hexagonal ZrPd2Sn in No. 194; GAM; theoretical bandgap 0.00 eV
tetragonal TiNbMn2 in No. 123; DFT (LDA); theoretical bandgap 0.00 eV
monoclinic Ge2TiF8 in No. 12; DSH; theoretical bandgap 5.72 eV
cubic PtAg3 in No. 221, +3% [111] uniaxial strain, lateral dimensions fixed; MS-PBEl; theoretical bandgap 0.00 eV
tetragonal BeLiVO4 in No. 82, ε_biax = +0.75% in the (100) plane; DFT-PBEsol; theoretical bandgap 3.63 eV
tetragonal Cu2GaBTe4 in No. 82, +1% [100] uniaxial strain; r2SCAN+D4; theoretical bandgap 1.02 eV
AgAlSe2 in P-4m2, -0.75% biaxial strain in the (001) plane; RS-DDH; theoretical bandgap 1.82 eV [measured: unstrained AgAlSe2 (I-42d): band gap 2.7 eV (powder, diffuse reflectance)]
orthorhombic TeO2 in No. 43, shear strain of +1.5% between the [100] and [010] directions; DFT-HSE06; theoretical bandgap 4.45 eV [measured: unstrained TeO2 (α, P41212): optical gap 3.75 eV]
monoclinic Pt2S2SeTe in No. 6, shear strain of +0.75% between the [010] and [100] directions; HSE06+D3(BJ); theoretical bandgap 0.00 eV
monoclinic Hg3SSe2 in No. 15; DFT-HSE06; theoretical bandgap 2.36 eV
ZnWO4 in I41/a; LDA+U; theoretical bandgap 2.21 eV
orthorhombic SiH3Br in No. 36, at 3 GPa; evGW@r2SCAN; theoretical bandgap 7.65 eV
rhombohedral Ti2N in No. 166; WC; theoretical bandgap 0.00 eV
La2NiInC in P4/mmm; HISS; theoretical bandgap 0.00 eV
Ni2CuGa4 in I4/mmm; DFT-HSE06; theoretical bandgap 0.00 eV
Cd4Zn2Se5Te in Cm; GLLB-SC; theoretical bandgap 1.34 eV
orthorhombic Cs2SI2Cl2Br2 in No. 69; HISS+SOC; theoretical bandgap 2.22 eV
monoclinic CsRbLi2Mg2O4 in No. 8; DFT-HSE06; theoretical bandgap 4.83 eV
tetragonal Cs2Sr2BiAs in No. 99; sX-LDA; theoretical bandgap 1.02 eV
monoclinic Al2TeS4 in No. 12, fixed Ga2TeS4 cell; HSE06+D3; theoretical bandgap 2.57 eV
SrLa2O4 in Fd-3m; DFT-PBEsol; theoretical bandgap 3.75 eV
orthorhombic CdZnHg2STe3 in No. 38, ε_biax = -1.6% in the (001) plane; DFT-r2SCAN; theoretical bandgap 0.20 eV
rhombohedral HgGa4As4Se in No. 160; PBEsol+D3(BJ); theoretical bandgap 0.00 eV
Heusler FeCo2In in Fm-3m; PBEsol+SOC; theoretical bandgap 0.00 eV
InAl3BN5 in R3m; HSE12; theoretical bandgap 2.81 eV
monoclinic AlPO4 in No. 4, ε_biax = -1.2% in the (001) plane; DFT-HSE06; theoretical bandgap 7.40 eV [measured: unstrained AlPO4 (phase not stated): optical gap 8.1 eV]
orthorhombic Ca3SeC3 in No. 65; TM; theoretical bandgap 0.23 eV
trigonal BeZn5Te6 in No. 156; DFT-r2SCAN; theoretical bandgap 1.99 eV
Al6N2PAs3 in P3m1, on the lattice of Ga6N2PAs3; DFT-HSE06; theoretical bandgap 0.00 eV
NH4At in Imm2; r2SCAN+D3(BJ); theoretical bandgap 3.47 eV
tetragonal Zr4CuGa in No. 97; DFT-HSE06; theoretical bandgap 0.00 eV
rhombohedral NiAu5Sn6 in No. 148; DFT-r2SCAN; theoretical bandgap 0.00 eV